r2SCAN+U run on niobium vanadium oxide (NbV3O6) (R3) finished: ρ_calc = 5.29 g/cm^3, ΔE vs. competing phases = -6 meV atom⁻¹
r2SCAN run on BeB4 (Im-3m) finished: hyperbolic bandwidth = 0.00 eV, C* (CIE L*C*h) = 7, CIELAB L* = 84, CIELAB a* = 4, b* = 5, lowest principal plasma energy = 10.01 eV
HSEsol run on BaBiScHfS6 (Pc) (remark: without LO-TO splitting) finished: highest Γ-point phonon frequency = 399 cm⁻¹
r2SCAN run on Cs4Ge3Si (P-43n) finished: compression modulus = 13 GPa
r2SCAN+U run on AlW(BO3)2 (R-3) finished: mean atomic volume = 9.0 A^3/atom
r2SCAN+U run on orthorhombic CaVO3 finished: mean atomic volume = 10.8 A^3/atom
r2SCAN run on IrPTe (P213), temperature: 300 finished: κL along the highest-κ direction at 300 K (r2SCAN, BTE) = 36.31 W/mK, isotropic average of the lattice thermal conductivity tensor at 300 K without isotopic disorder (phonon Boltzmann equation, r2SCAN meta-GGA) = 39.07 W/mK, four-phonon contribution to the total scattering rate of heat-carrying phonons at 300 K (BTE, r2SCAN) = 4.4 %, phonon mean free path at which the normalized cumulative κL reaches 0.5 (BTE with r2SCAN, T = 300 K) = 166.5 nm, lattice contribution to the thermal conductivity along a at 300 K (Boltzmann transport, r2SCAN functional) = 36.31 W/mK, phonon thermal conductivity along b at 300 K from r²SCAN Boltzmann transport calculations = 36.31 W/mK
r2SCAN run on ordered Ni3Ge0.5Si0.5 (Fm-3m) finished: mean atomic volume = 10.7 A^3/atom
r2SCAN+rVV10 run on Be2PoTe (I-42d) finished: mean atomic volume = 23.6 A^3/atom
linear response in r2SCAN run on Ac3ThBi4 intermetallic (Cmmm) finished: electron-phonon coupling constant λ (r2SCAN) = 0.18
r2SCAN run on Ta3B2C (Cmmm) finished: E_f = -0.71 eV/atom
r2SCAN run on titanium tantalum nitride (Ti3TaN4) (R-3m), (01-15)-oriented surface finished: surface energy = 1.84 J/m2
r2SCAN run on Y4As3Se (I4/mmm) finished: rms group velocity of electrons at the Fermi energy = 8.11 10⁵ m/s
r2SCAN with the coupling to phonons run on sodium carbide (NaC6) (P2/m), spin-orbit: if heavy finished: γ (r2SCAN, with SOC correction if any) = 8.28 mJ/(mol K²)
r2SCAN run on Ta6PtAl (Pm-3), (312) surface finished: surface energy = 2.64 J/m2
r2SCAN run on In3Ga4 intermetallic (Pbcm) finished: net magnetization = 0.00 μ_B/atom
PBEsol run on ZnCoS2 (P-4m2), (112) surface finished: work function φ = 5.26 eV
r2SCAN+U run on ordered CuGa0.5Al0.5O2 (P-3m1) finished: compression modulus = 178 GPa
r2SCAN+rVV10 run on Ge2Te3 (P-31m) finished: ρ_calc = 5.95 g/cm^3, ΔE vs. competing phases = 19 meV atom⁻¹, cohesive energy Ec = 3.16 eV/atom, density of states at the Fermi level = 0.39 per eV per atom
r2SCAN run on AcTaO4 (Pca21) finished: E_f = -3.52 eV/atom
a Pourbaix diagram (r2SCAN, with tabulated energies of ions and oxides) run on lead indium oxide (PbIn8O8) (Fm-3m), pH: 7 finished: Pourbaix decomposition energy at pH 7 and 1.23 V = 1.06 eV/atom, fraction of non-O, non-H atoms dissolved or released as gas at pH 7 and 1.23 V = 0.00 %, volume ratio of oxygen-containing solid products to the parent phase at pH 7 and 1.23 V = 1.8
r2SCAN+D4 run on ZrNbSi2P5 (R3m) (remark: the magnetic order is undecided) finished: net magnetization = 0.05 μ_B/atom
r2SCAN run on ordered Cs2Ga0.5Al0.5Bi2 (Pnma) finished: mean atomic volume = 45.9 A^3/atom
r2SCAN+rVV10 run on scandium indium selenide (ScInSe2) (R-3m), (0001)-oriented surface (remark: may be polar) finished: surface energy = 0.62 J/m2
r2SCAN+U run on zirconium titanium oxide (Zr7Ti2O9) (P-62m) finished: mean atomic volume = 12.4 A^3/atom
perturbation theory (r2SCAN) run on Cu2InBSe4 (I-4) finished: optical dielectric constant (AMSET input) = 9.3
r2SCAN run on oxovanadium(V) phosphate (C2) finished: theoretical energy gap = 2.25 eV
r2SCAN run on neodymium cadmium sulfide (Nd4Cd15S21) (Cm) (remark: 4f moments left out) finished: net magnetization = 0.00 μ_B/atom
r2SCAN run on trizirconium tetranitride (Fd-3m) finished: compression modulus = 216 GPa [measured: Zr3N4 (I-43d): bulk modulus 213 GPa (equation of state)]
r2SCAN, for the best-conducting or the mean polarisation run on Ca4InPb3 (Im-3m) finished: lowest plasmon energy for the electric field along the most conductive direction or averaged over directions = 11.93 eV
r2SCAN run on La8Ac3TlPo12 (P-3m1), wavelength: 633, thickness: 10 finished: b* = -14, C* (CIE L*C*h) = 17, planar-surface αs = 61 %, visible light transmittance of a film 10 nm thick = 77 %, hyperbolic bandwidth = 0.00 eV, polarised reflectance contrast ΔR at 633 nm = 2 points
anisotropic Eliashberg theory in r2SCAN run on molybdenum technetium germanide (Mo2Tc5Ge2) (I4/mmm) finished: anisotropic Migdal–Eliashberg critical temperature Tc calculated with r²SCAN = 12.3 K